DFT results

vdW-DF-cx run on TmNi2B2C in I4/mmm finished: heat of formation = -0.57 eV/atom
PBE run on half-Heusler LiZnN finished: heat of formation = -0.26 eV/atom; vs observed: formation enthalpy -137 kJ/mol, or -0.475 eV/atom (powder, high-temperature oxide melt drop solution calorimetry)
HSEsol run on TiS3 in P21/m, #11 finished: a = 4.920 Å, unit-cell parameter b = 3.366 Å, c lattice constant = 8.913 Å, lattice angle β = 97.38 °; vs observed: a = 4.973, b = 3.405, c = 8.815 Å (powder XRD at room temperature, on the paper's own axes)
r²SCAN+D4 run on cubic perovskite SrTiO3 (remark: without LO-TO splitting) finished: highest Γ-point phonon frequency = 541 cm-1; vs observed: highest zone-centre phonon 546 cm⁻¹ (cubic perovskite, earlier experimental reports)
HSE06+D3 run on CoPS3 in C2/m, #12 (remark: D3 may have made this false) finished: mean atomic volume = 18.3 Å^3/atom
r²SCAN+rVV10 run on Ruddlesden–Popper Sr3Ti2O7 finished: calculated energy gap = 2.36 eV; vs observed: band gap 3.2 eV (layered perovskite)
vdW-DF2 run on daubréelite (FeCr2S4) finished: longitudinal sound speed c_l = 5.94 km/s, transverse sound speed c_T = 3.31 km/s, Θ_D = 412 K; vs observed: Debye temperature 250 K (cubic spinel, Moessbauer Debye temperature, Moessbauer spectroscopy)
revPBE run on SrMn2As2 in P-3m1 finished: site-resolved spin magnetic moment of Mn = 3.71 Bohr magnetons; vs observed: ordered moment 3.6 μB (trigonal CaAl2Si2-type, for Mn, neutron diffraction)
PBE0 run on pyrochlore La2Hf2O7 in Fd-3m, #227 (remark: the highest polar mode's) finished: zone-centre transverse optical phonon frequency = 500 cm-1
r²SCAN0 run on melilite-type Sr2CdGe2OS6, r2SCAN-optimized structure finished: calculated energy gap = 4.59 eV; vs observed: band gap 3.62 eV (optical)
r²SCANh run on Ca2InNbO6 in P21/c, #14 finished: a = 5.501 Å, unit-cell parameter b = 5.705 Å, c lattice constant = 9.637 Å, lattice angle β = 124.96 °
rVV10 run on Ag3VO4 in C2/c, #15 finished: a = 10.254 Å, unit-cell parameter b = 5.030 Å, c lattice constant = 10.308 Å, lattice angle β = 115.89 °; vs observed: a = 10.176, b = 4.978, c = 10.214 Å (single crystal, 100 K, single-crystal X-ray diffraction, on the paper's own axes)